trigonal ZrNbMoN3 (P-3m1); HSE; computed energy band gap 0.0 eV
orthorhombic ScIn2Ga2N5 (Imm2); B1WC; computed energy band gap 1.8 eV
Mg2Ge2AsP3 (C2); r²SCAN; computed energy band gap 1.7 eV
rhombohedral In5P3Sb2 (R3m); optB88-vdW; computed energy band gap 0.0 eV
tetragonal CdAs2 (I4122); GW (G0W0@r²SCAN); computed energy band gap 0.9 eV [expt.: band gap 1.0 eV (298 K)]
trigonal Ge3Ga3Sb3SeS2 (P31m), ε_[11-20] = +1%, uniaxial; HSE06+D3(BJ); computed energy band gap 0.7 eV
ilmenite-type ZnSnO3; HSEsol; computed energy band gap 3.2 eV [expt.: optical gap 3.7 eV (at an unstated temperature, by optical absorption)]
tetragonal Cd3SSe2 (I-4m2); mTASK; computed energy band gap 2.4 eV